Calculated properties

In the lab, CrF3 (R-3c) shows a formation enthalpy of -1159 kJ/mol, or -3.0031 eV/atom (hexagonal, 298 K).
Q: What does vdW-DF2 give for CrF3 (R-3c)?
A: The formation energy from the elements is -2.98 eV/atom.

In experiments on Ni2HfSn (Fm-3m), the Debye temperature is 280 K (Heusler).
Task: estimate the r2SCAN+D3 result for full-Heusler Ni2HfSn (Fm-3m).
Answer: longitudinal wave velocity v_l 4.69 km/s, S-wave velocity V_S 2.27 km/s and Debye temperature (Θ_D) 304 K

Q: What does r2SCAN+D4 give for Ba3Cr2O8 (R-3m)?
A: The formation energy from the elements is -2.77 eV/atom.

As measured, BaFeF4 (Cmc21) has a volume of 15.33 Å³/atom (diffraction).
Q: What does r2SCANh give for BaFeF4 (Cmc21)?
A: The cell volume per atom is 15.1 Å³/atom.

Q: What does PBE0 give for DyCuGe (P63mc)?
A: The Debye temperature (Θ_D) is 334 K.

As measured, Tl2Te3 (Cc) has a volume of 32.91 Å³/atom (diffraction).
Task: estimate the r2SCAN+D4 result for Tl2Te3 (Cc).
Answer: cell volume per atom 36.2 Å³/atom

As measured, InP (F-43m) has a volume of 25.41 Å³/atom (diffraction).
Q: What does LAK give for cubic InP (F-43m)?
A: The cell volume per atom is 26.8 Å³/atom.

Task: estimate the DFT-PBE result for kyawthuite (BiSbO4) (C2/c).
Answer: ω_max(Γ) with LO-TO splitting 712 cm⁻¹

When Ce6Si4S17 (P-1) is measured, the band gap is 2.56 eV (triclinic).
Q: What does PBEsol with Hubbard-I f levels give for Ce6Si4S17 (P-1) (at the r²SCAN equilibrium geometry) (remark: probably, if the other bands' is wider than in PBEsol)?
A: The calculated VBM–CBM gap is 3.20 eV.

Task: estimate the AM05 result for Fe3Al2Si4 (Cmcm).
Answer: formation energy from the elements -0.54 eV/atom

Experimentally, CaFeSi2O6 (C2/c) has a static permittivity of 9 (hedenbergite).
Task: estimate the revPBE result for clinopyroxene CaFeSi2O6.
Answer: static dielectric constant 11.0

Experiment gives Cs2AgBiCl6 (Fm-3m) a = 10.793 Å (293 K, diffraction).
Task: estimate the MS2 result for Cs2AgBiCl6 double perovskite.
Answer: cell parameter a 10.809 Å

In the lab, Rh2CuSn (Fm-3m) shows a = 6.146 Å (L21 Heusler, powder, 298 K).
Task: estimate the RPBE result for L21 Rh2CuSn.
Answer: cell parameter a 6.262 Å

Task: estimate the r2SCAN+rVV10 result for KB3O5 (P21/c).
Answer: calculated VBM–CBM gap 5.83 eV

Task: estimate the rev-vdW-DF2 result for Heusler Ru2MnSi (Fm-3m).
Answer: cell volume per atom 12.7 Å³/atom

Measurements on NaCl (Fm-3m) find a volume of 22.43 Å³/atom (298 K, diffraction).
Q: What does AM05 give for rock-salt NaCl?
A: The cell volume per atom is 22.9 Å³/atom.